When RhZrP (space group F$\bar{4}$3m) is calculated with r²SCANh, the calculated E$_{gap}$ is 2.0 eV.
When Sn2SiS2Se4 (space group P3m1) (at 2 GPa) is calculated with r²SCAN+D3(BJ) (remark: without LO-TO splitting), the highest phonon wavenumber at q = 0 (without LO–TO splitting) is 460 cm⁻¹.
We ran LAK on CsLiCl2 (space group P4/nmm) (remark: doubtful: it includes the strain energy of another functional's geometry) and found that its ΔH$_f$ is -2.2 eV per atom.
When LuHCl (space group R$\bar{3}$m) is calculated with r²SCAN+D3(BJ), the softest optical mode frequency at q = 0 (negative if unstable) is 66.75 cm⁻¹.
We ran HSE06 on Au$_2$InSb (space group P1) and found that its density of electronic states g(E) within roughly 0.4 eV on either side of the Fermi level is 0.333 states/eV per atom.
When InAgAuCu (space group I$\bar{4}$m2) (on the lattice of PdAuAgIn) is calculated with r2SCAN, the density of electronic states g(E) within roughly 0.2 eV on either side of the Fermi level is 0.276 states/eV per atom and the Fermi velocity averaged over the Fermi surface is 13.29 10⁵ m/s.
We ran r2SCAN on GaAl$_4$P$_4$As (space group Imm2) and found that its density ρ is 2.985 g/cm^3, its mean nearest-neighbour (NN) spacing is 2.381 Å, its lattice parameter a is 3.899 Å, its unit-cell edge length b is 3.899 Å, its cell parameter along the c axis is 27.56 Å and its average nearest-neighbor distance at the 4-coordinate Al site is 2.390 Å.
When ClF (space group P2$_1$/c) (at 4.5 GPa) is calculated with rVV10 (remark: without LO-TO splitting), the highest phonon wavenumber at q = 0 (without LO–TO splitting) is 610 cm⁻¹.
We ran HSE06 on AlWSe$_3$S (space group Amm2) and found that its highest phonon frequency at q = 0 for the cell used in the calculation is 405.9 cm⁻¹.
When ZnSn3O4 (space group Pmm2) is calculated with optB88-vdW (remark: doubtful: it includes the strain energy of another functional's geometry), the ΔH$_f$ is -1.4 eV per atom.
We ran rev-vdW-DF2 on VS2 (space group R-3m) and found that its density of electronic states g(E) within roughly 0.4 eV on either side of the Fermi level is 0.633 states/eV per atom, its spin polarisation in the vicinity of the Fermi level is 3.28 % and its largest local magnetic moment (spin contribution) is 0.415 μB.
We ran OFR2 on ScNiC2 (space group P4/nmm) and found that its density of electronic states g(E) within roughly 0.2 eV on either side of the Fermi level is 0.411 states/eV per atom.
When Ag$_2$Sr$_2$AsPO$_8$ (space group Amm2) (-2% uniaxial strain along [010]) is calculated with HSE06, the calculated direct gap E$_g$,dir is 4.108 eV.
We ran optPBE-vdW on NbVAu2 (space group P4/mmm) (-0.75% biaxial strain in the (110) plane) and found that its softest optical mode frequency at q = 0 (negative if unstable) is 73.65 cm⁻¹.
When Mo2SrBaO8 (alloy, I41/a) is measured, the band gap is 4.71 eV (nanostructure, UV-visible absorption). We ran DSH on Mo$_2$SrBaO$_8$ (space group Pm) (+1.6% biaxial strain in the (100) plane) and found that its calculated E$_{gap}$ is 7.6 eV.
We ran LDA on LaAg$_2$Ca (space group Immm) and found that its density of electronic states g(E) within roughly 0.4 eV on either side of the Fermi level is 0.716 states/eV per atom.
When PdLa$_2$Si$_3$ (space group Pmm2) is calculated with TASK, the density of electronic states g(E) within roughly 0.2 eV on either side of the Fermi level is 0.300 states/eV per atom.
When Al$_3$InPAs$_3$ (space group Pmm2) (at 4 GPa) is calculated with HSE06, the calculated direct gap E$_g$,dir is 1.984 eV.
When Mg2Cd2HgSeTe4 (space group Cm) (-3% biaxial strain in the (010) plane) is calculated with r2SCAN, the softest optical mode frequency at q = 0 (negative if unstable) is 18.54 cm⁻¹.
We ran HSE06 on InGaAlSb3 (space group Pmm2) and found that its calculated E$_{gap}$ is 0.9 eV.
When Pt$_2$Se$_3$Te (space group P3m1) (-2% uniaxial strain along [1-100]) is calculated with HSE06+D3(BJ), the density of electronic states g(E) within roughly 0.2 eV on either side of the Fermi level is 0.212 states/eV per atom, the E$_{strained}$ − E$_{unstrained}$ is 3.790 meV per atom and the uniaxial stress σ (positive in tension) is -2.968 GPa.
When PtS (space group P4$_2$/mmc) is calculated with optB86b-vdW (remark: without LO-TO splitting), the highest phonon wavenumber at q = 0 (without LO–TO splitting) is 461 cm⁻¹.
When C$_2$F$_4$ (space group P2$_1$/c) is calculated with DSH, the calculated direct gap E$_g$,dir is 9.923 eV.
We ran PET-OMAD-S (machine-learned potential) on SnAu$_5$ (space group R32) (at 10 GPa) (remark: without LO-TO splitting) and found that its highest phonon wavenumber at q = 0 (without LO–TO splitting) is 161 cm⁻¹.
We ran HSEsol on Al$_4$PtIr$_2$ (space group R$\bar{3}$m) and found that its density of electronic states g(E) within roughly 0.2 eV on either side of the Fermi level is 0.189 states/eV per atom.
We ran r2SCAN on Mo$_4$W$_2$TaNb (space group P4/mmm) and found that its phonon resistivity ρ$_{ph}$ perpendicular to c at T = 300 K is 5.447 μΩ cm, its phonon contribution to the c-axis resistivity at 300 K is 5.432 μΩ cm, its electron-phonon coupling constant λ is 0.255 and its mean free path l$_e$ of conduction electrons at 300 K is 16.51 nm.
We ran PBEsol on Al$_3$AgTi$_4$ (space group Pmmm) and found that its density of electronic states g(E) within roughly 0.2 eV on either side of the Fermi level is 0.988 states/eV per atom, its G$_{VRH}$ is 57.10 GPa, its Young's modulus E in the Hill approximation is 148.3 GPa, its ν$_{VRH}$ is 0.299, its longitudinal sound speed in the polycrystalline material is 6.336 km s⁻¹ and its transverse sound velocity v$_t$ of the polycrystalline aggregate is 3.392 km s⁻¹.
When Al$_2$CuNiCo (space group P3m1) (+3% shear strain between [0001] and [1-100]) is calculated with HSE06, the calculated E$_{gap}$ is 0.0 eV.
We ran PBEsol on HSE06 bands + SOC on AlGa$_2$NP$_2$ (space group I$\bar{4}$m2) and found that its hole mobility in the ab plane at 300 K is 145.2 cm² V⁻¹ s⁻¹, its 300 K hole mobility along the crystallographic c axis is 97.67 cm² V⁻¹ s⁻¹, its average μ$_h$ in the strain plane at 300 K is 145.2 cm² V⁻¹ s⁻¹ and its mobility of holes along the normal to the strained plane at T = 300 K is 97.67 cm² V⁻¹ s⁻¹.
When AgTi$_2$H$_2$ (space group I4/mmm) is calculated with PBEsol, the softest optical mode frequency at q = 0 (negative if unstable) is 136.8 cm⁻¹.
We ran HSE06 on TiCs$_2$Se$_3$ (space group Cmcm) (-2% biaxial strain in the (010) plane) and found that its softest optical mode frequency at q = 0 (negative if unstable) is 21.60 cm⁻¹.
When RhMg$_2$ (space group P$\bar{3}$m1) is calculated with PBEsol, the density of electronic states g(E) within roughly 0.2 eV on either side of the Fermi level is 0.449 states/eV per atom, the G$_{VRH}$ is 30.93 GPa, the Young's modulus E in the Hill approximation is 83.08 GPa, the second-order elastic constant C$_{11}$ is 161.9 GPa, the second-order elastic constant C$_{12}$ is 72.43 GPa and the second-order elastic constant C$_{13}$ is 40.53 GPa.